Computed values

Task: estimate the r2SCAN result for orthorhombic V3BC2 (Cmcm, orthorhombic).
Answer: average volume per atom 9.0 Å^3/atom

Q: What does r2SCAN give for LiF (R3m)?
A: The average volume per atom is 9.3 Å^3/atom.
Measurements on LiF (Fm-3m) find a volume of 8.17 Å³/atom (diffraction).

Task: estimate the r2SCAN result for trigonal Li3AuN6 (P3m1, trigonal).
Answer: average volume per atom 12.1 Å^3/atom

Task: estimate the HSE06 result for cubic double perovskite barium yttrium tantalate.
Answer: average volume per atom 15.1 Å^3/atom

Task: estimate the r2SCAN result for tetragonal SrAu2O4 (I4_1/a, tetragonal).
Answer: average volume per atom 14.1 Å^3/atom
As measured, it has a volume of 13.88 Å³/atom (diffraction).

Task: estimate the r2SCAN+rVV10 result for monoclinic K2TiOS2 (C2/c, monoclinic).
Answer: average volume per atom 22.1 Å^3/atom

Q: What does r2SCAN give for CeIr (Cmcm)?
A: The average volume per atom is 21.8 Å^3/atom.

Task: estimate the r2SCAN result for hexagonal ScAuGe (P6_3mc, hexagonal).
Answer: average volume per atom 18.6 Å^3/atom
As measured, it has a volume of 18.34 Å³/atom (diffraction).

Q: What does r2SCAN+rVV10 give for α-disodium tetraborate?
A: The average volume per atom is 10.9 Å^3/atom.
Experimentally, Na2B4O7 (P-1) has a volume of 11.34 Å³/atom (298 K, diffraction).

Q: What does r2SCAN+rVV10 give for orthorhombic antimonyl bromide (SbOBr) (Pnma, orthorhombic)?
A: The average volume per atom is 23.5 Å^3/atom.

Task: estimate the r2SCAN result for Mo3Mn3C (Fd-3m).
Answer: average volume per atom 12.9 Å^3/atom

Task: estimate the r2SCAN+rVV10 result for orthorhombic RbAg2VS4 (Ama2, orthorhombic).
Answer: average volume per atom 25.4 Å^3/atom

Task: estimate the PBE0 result for monoclinic GeF3 (P2_1/m, monoclinic).
Answer: average volume per atom 16.7 Å^3/atom

Q: What does r2SCAN give for ZnSi3P2 (Imm2)?
A: The average volume per atom is 19.2 Å^3/atom.

Q: What does r2SCAN give for rhombohedral Ta2V3Ga (R-3m, rhombohedral)?
A: The average volume per atom is 14.9 Å^3/atom.

Q: What does r2SCAN give for layered perovskite Rb2MgF4?
A: The average volume per atom is 16.2 Å^3/atom.